Computed values

Sc2S3 (Fddd), Zn on Sc's site by the study of a defect (r2SCAN, against HSE06's band edges, with one trapped carrier's self-interaction removed) -> defect's formation energy in mid-gap, under the growth that favours it 1.18 eV
tetragonal Ba2S3 (I4_1md, tetragonal) by r2SCAN+rVV10 -> density 4.33 g/cm³, energy above competing phases 39 meV/atom, cohesive energy 4.69 eV/atom [experimental value: density = 4.13 g/cm³ (single crystal, X-ray density, X-ray diffraction)]
tetragonal Cd9Mg2Sr (I4_1/amd, tetragonal) by DFT (PBEsol) -> net moment 0.0 μB per atom
tetragonal calcium molybdate (CaMoO4) (P4/nbm, tetragonal) by r2SCAN meta-GGA -> volume 13 Å³ per atom [experimental value: CaMoO4 (I41/a): volume = 12.99 Å³/atom (298 K, diffraction)]
Cs3Zr2I9 (P63/mmc) by r2SCAN+rVV10 -> density 4.81 g/cm³, energy above competing phases -5 meV/atom, cohesive energy 3.36 eV/atom
(310) HP3-silicon disulfide surface by r2SCAN+rVV10 -> surface energy 0.8 J/m²
(11-22) hexagonal B2BaPd8Y surface (P6/mmm, hexagonal) by r2SCAN meta-GGA -> surface energy 1.4 J/m²
orthorhombic Be2Te3Zn (Imm2, orthorhombic) by HSE06 hybrid DFT -> net moment 0.0 μB per atom
(11-20) trigonal AlFe3Si2 surface (P-3m1, trigonal), NM calculation by r2SCAN meta-GGA -> surface energy 2.5 J/m²
BaAg (Pnma) by r2SCAN meta-GGA -> energy of formation -0.3 eV per atom
monoclinic CoNb4O32Sr23 (Cm, monoclinic) by r2SCAN meta-GGA -> volume 17 Å³ per atom
La2MoO6 (I41/acd), no spin by r2SCAN+U -> energy of formation -3.2 eV per atom
Ni3B (Pnma), (011) surface, no spin by DFT-LDA -> surface energy 2.8 J/m²
LaVSb3 (Pbcm) by r2SCAN+rVV10 (remark: another defect is cheaper) -> energy of the cheapest swap of two unlike atoms 3.36 eV
(210) β-rubidium carbonate surface by r2SCAN meta-GGA (remark: perhaps lowered by a distortion) -> surface energy 0.3 J/m²
orthorhombic B2FeO4 (Pbcn, orthorhombic) by HSE06 hybrid DFT -> calculated least direct gap 3.70 eV